First-principles data

| Formula | Symmetry | Case | Method | Mean atomic volume [Å³/atom] | experimental value |
|---|---|---|---|---|---|
| orthorhombic lead monoxide | - | initially orthorhombic Pca2_1 | optB88-vdW | 20 | volume 19.30 Å³/atom (diffraction) |
| SrGeN₂ | P4/nmm, No. 129 | - | MACE-MPA-0 (machine-learned potential) | 14 | - |